DFT results

* orthorhombic Ca1 Mg3 Nb5 [Pmma, orthorhombic]: r2SCAN meta-GGA volume 21.5 Å³ per atom
* monoclinic Ba1 Co3 O14 P4 [P2_1/c, monoclinic]: r2SCAN+U volume 12.1 Å³ per atom [observed: volume 11.99 Å³/atom (293 K, diffraction)]